Simulation summary

Calculations on LaNiRuGe2 (space group I-4m2) with PBEsol yield a density of states within about 0.4 eV of the Fermi level of 0.645 states/eV per atom.

With r²SCAN, we obtain for a neutral copper-site vacancy (VCu) in Ni5CuGe2 (space group Pbam) (supercell of 32 atoms) a mean outward shift of the defect site's first shell of neighbours of -0.041 Å and a largest shift of a host atom of 0.065 Å.

With WC, we obtain for MgPd4Ag4 (space group I4/mmm) (remark: doubtful: it includes the strain energy of another functional's geometry) an energy of formation of -0.18 eV per atom.

With HSE06, we obtain for the (010) facet of NbCo (space group Pnma) (5.9 Å thin film) a calculated band gap of 0.00 eV.

In experiments on Cd0.5Zn0.5S0.5Se0.5 (wurtzite, P63mc), the band gap is 2.43 eV (film, 300 K, optical transmission). With HSE06, we obtain for the (100) facet of CdZnSSe (space group Pmn21) (4.0 Å thin film) a calculated smallest direct gap of 3.502 eV.

Calculations on sulfur replacing selenium (SSe) (site 3 of 4) in TaMo3Se8 (space group Pmm2) (1/16 substitution) with rVV10 yield a density of states within about 0.4 eV of the Fermi level of 0.340 states/eV per atom.

With HSE06, we obtain for Mg2FeGa3 (space group P63/mmc) (remark: doubtful: it includes the strain energy of another functional's geometry) an energy of formation of -0.06 eV per atom.

With rev-vdW-DF2, we obtain for PtInF6 (space group C2/m) (remark: doubtful: a missing or small moment may come from starting with too little spin, or none) a calculated band gap of 0.00 eV.

Calculations on Rh4Co4Hg4AlGa3 (space group P-43m) with PBEsol yield an energy of formation of -0.06 eV per atom.

Calculations on a neutral yttrium-on-indium antisite defect (YIn) (site 3 of 3) in Y2Sc3In3N8 (space group P-4m2) (supercell of 32 atoms) with HSE06 yield a calculated widest gap near the Fermi level of 1.849 eV and a calculated gap between filled and empty levels of 1.849 eV.

With mBEEF, we obtain for Fe8Pt2NiPd (space group C2/m) a calculated band gap of 0.00 eV.

Calculations on MnAu3 (space group I4/mmm) with PBEsol yield a volume of 16.3 Å³ per atom.